Calculated properties

## Cu$_4$AgSn [C2/m, #12]
PBEsol results
volume: 14.0 Å3/atom

## EuHg [Pm$\bar{3}$m, #221], input space group Pnma, No. 62
PBEsol results
volume: 27.4 Å3/atom
experiment: volume 29.21 Å³/atom (diffraction)

## YAuO$_2$ [P6$_3$/mmc, #194], uniaxial strain ∥ [11$\bar{2}$0]: -3%
PET-OMAD-S+D3(BJ) (machine-learned potential) results
volume: 15.5 Å3/atom

## K$_3$TaSeTe$_3$ [R3m, #160], uniaxial strain ∥ [0001]: -1%
PBEsol results
volume: 36.2 Å3/atom

## silver gallium ditelluride (AgGaTe$_2$) [P3m1, #156]
MACE-MPA-0 (machine-learned potential) results
volume: 28.1 Å3/atom
experiment: AgGaTe2 (I-42d): volume 29.51 Å³/atom (diffraction)

## VPd6In [P4/mmm]
r²SCAN+rVV10 results
volume: 15.0 Å3/atom

## Mg$_3$Cu$_3$P$_4$ [P$\bar{4}$3m, #215]
PET-OMat-S (machine-learned potential) results
volume: 18.0 Å3/atom

## SrPdCuZn [R3m, #160]
HSE06 results
volume: 22.0 Å3/atom

## PtGe [P63/mmc]
PET-OMat-S (machine-learned potential) results
volume: 17.7 Å3/atom
experiment: PtGe (Pnma): volume 16.14 Å³/atom (diffraction)

## L12 Pd$_3$Sn, under biaxial strain of -1% in the (001) plane
vdW-DF-C09 results
volume: 15.8 Å3/atom
experiment: unstrained Pd3Sn (Pm-3m): volume 15.61 Å³/atom (diffraction)

## Li$_2$TeI$_6$ [R$\bar{3}$, #148]
rVV10 results
volume: 34.9 Å3/atom

## Co$_3$Pt$_2$Ni$_3$ [R$\bar{3}$m, #166]
PBEsol results
volume: 11.9 Å3/atom

## GdNbO4 [I41/a], +1.2% biaxial strain in the (001) plane
CHGNet 0.3.0 (machine-learned potential) results
volume: 13.4 Å3/atom

## Zr$_4$CN [Cmmm, #65]
TM results
volume: 16.5 Å3/atom

## Bi2O2Te [I4/mmm], +1% uniaxial strain along [110]
PET-OMAD-S (machine-learned potential) results
volume: 19.9 Å3/atom

## FeIn$_4$ [Im$\bar{3}$m, #229]
MS0 results
volume: 22.3 Å3/atom